Computed values

Calculations on ZnTe (space group P6422) (-1.2% biaxial strain in the (11-20) plane) with LDA yield an average volume per atom of 23.9 Å3/atom. When unstrained ZnTe (F-43m) is measured, the volume is 28.22 Å³/atom (diffraction).